DFT results

r2SCAN meta-GGA predicts that N substituting for C (site 3 of 4) in Si2CGe [P3m1] (1 in 12) has a substitution energy E_sub of -0.39 eV.

GGA-PBEsol predicts that CoPtSi4 [P4/mmm] has a mean atomic volume of 14.1 Å³/atom.

r2SCAN meta-GGA predicts that a neutral Ni interstitial in PtNi2Cu2Al5 [P3m1] (30-atom cell) has a DOS within ~0.4 eV of E_F of 0.311 states/eV per atom.

DFT-LDA gives the (001) surface plane of EuTe [Fm-3m] (9.6 Å film) (remark: doubtful: it includes the strain energy of another functional's geometry) a surface energy per unit area of 0.49 J/m².

DFT-LDA predicts that a sheet of NbMoSe4 [Pmma] (2 layers) has a DOS within ~0.2 eV of E_F of 0.672 states/eV per atom.

PBE+D3(BJ) gives a sheet of TaS2 [R-3m] (5 layers) a work function φ of 5.10 eV. Experiment gives TaS2 (P63/mmc) a work function of 5.6 eV.

TPSS gives the (110) surface plane of 3C-SiC [F-43m] (13.9 Å film, hydrogen-capped) an electron affinity χ of 3.45 eV.

GGA-PBEsol gives the (11-20) surface plane of CdMgSSe [R3m] (6.2 Å film) an electron affinity χ of 3.74 eV.

PBE+D3(BJ) gives InGa2AlO6 [Cm] (remark: doubtful: it includes the strain energy of another functional's geometry) an E_form of -2.04 eV atom⁻¹.

r2SCAN+D3(BJ) gives the (110) surface plane of TiMoN [I4_1md] (7.4 Å film) a DOS within ~0.2 eV of E_F of 0.773 states/eV per atom.

GGA-PBEsol predicts that Cd2SeS [P4/mmm] has a Hill-averaged shear modulus G_H of 36.44 GPa, an aggregate Young's modulus Y (VRH) of 94.70 GPa, an energy relative to the composition-weighted average of CdS and CdSe in their Fm-3m forms of 18.33 meV per atom, a Poisson's ratio (Voigt–Reuss–Hill average) of 0.299, an isotropic aggregate V_P of 4.392 km s⁻¹ and a polycrystalline transverse sound velocity of 2.351 km s⁻¹.

PBE+rVV10L gives the (100) surface of cubic GeTe [Fm-3m] (6.0 Å film) (remark: doubtful: it includes the strain energy of another functional's geometry) a surface energy per unit area of 0.26 J/m².

DFT-LDA gives the (10-10) surface plane of R8 Si [R-3] (8.9 Å film, hydrogen-capped) an ionization potential of 4.80 eV.

r2SCAN meta-GGA gives the (11-20) surface of CaZn2P2 [P-3m1] (8.0 Å film) a mean nearest-neighbour (NN) spacing of 2.473 Å, an extent of the slab's atomic coordinates along the surface normal of 6.191 Å and a min. internuclear distance of 2.349 Å.

HSE06 hybrid DFT predicts that the (100) surface plane of PbSi2C3 [Imm2] (6.5 Å film) has a calculated E_g (direct) of 1.283 eV.

PBE+D3(BJ) predicts that a Bi substitutional on Hf (site 4 of 5) in ordered HfS1.2Se0.8 [P3m1] (1 in 15) has a calculated maximum bandgap in the neighbourhood of the Fermi energy of 0.215 eV and a calculated occupied-unoccupied gap of 0.000 eV. In experiments on undoped HfS1.2Se0.8 (alloy, CdI2-type layered hexagonal, P-3m1), the band gap is 1.66 eV (300 K, optical absorption).